Simulation summary

We ran HSE06@PBE on ordered Cd<sub>0.5</sub>Zn<sub>0.5</sub>Se (P-4m2) (+2% equibiaxial strain in (001)) and found that its calculated minimum vertical band gap is 1.649 eV. In experiments on unstrained Cd0.5Zn0.5Se (alloy, F-43m), the band gap is 2.1 eV (experimental value quoted from Adachi's 2009 compilation). We ran PBE+D3(BJ) on InGa3Sb4 (R3m) (at 4 GPa) and found that its volume per atom is 28.3 Å^3/atom. We ran SCAN on FeO (Fm-3m) (started as rocksalt) and found that its magnetization M is 2.00 μB/atom. We ran SevenNet-l3i5 (machine-learned potential) on CsLaO<sub>6</sub>Zr<sub>2</sub> (Amm2) (-2% uniaxial strain parallel to [010]) and found that its E<sub>strain</sub> is 3.756 meV per atom and its uniaxial stress (tension positive) is -3.949 GPa.